Calculated properties

With SevenNet-l3i5 (machine-learned potential), we obtain for Al2 As1 P1 (space group R3m) a second-order elastic constant C44 of 30.84 GPa, a Poisson's ratio νH in the Hill approximation of 0.301, a calculated Vickers hardness (empirical relation) of 5.381 GPa, a longitudinal acoustic velocity (polycrystalline average) of 6.438 km/s, a polycrystalline transverse sound velocity of 3.438 km/s and a θD from elastic constants of 408.0 K.
With PBEsol, we obtain for Hf1 K1 La1 O4 (space group P4/nmm) (lattice fixed to that of KLaTiO4) (remark: doubtful) a hole effective mass mh* harmonically averaged over directions of 4.239 m0.
With rVV10, we obtain for 1T-CrSe2 (uniaxial strain ε = +1% along [11-20]) a mean strain normal to the load axis of -0.308 %.
With PBE+D3(BJ), we obtain for Hf1 S4 Zr1 (space group P-3m1) (-4.5% uniaxial deformation along [1-100], cell otherwise fixed) a theoretical minimum vertical band gap of 1.250 eV.
Calculations on Ga2 Se2 Te1 (space group R3m) with rev-vdW-DF2 yield a volume of 24.2 Å³ per atom. Experimentally, Ga2 Se2 Te1 (I41md) has a volume of 28.26 Å³/atom (diffraction).
Calculations on a two-dimensional crystal of Ge1 S3 Se3 Sn2 with HSEsol yield a theoretical bandgap of 1.44 eV.
With PBEsol, we obtain for Al1 Sb1 (space group P4/mmm) a volume of 24.8 Å³ per atom. Experimentally, Al1 Sb1 (F-43m) has a volume of 28.86 Å³/atom (diffraction).
With PBEsol, we obtain for Pd3 Pt1 S4 Se4 (space group P-1) a volume of 20.2 Å³ per atom.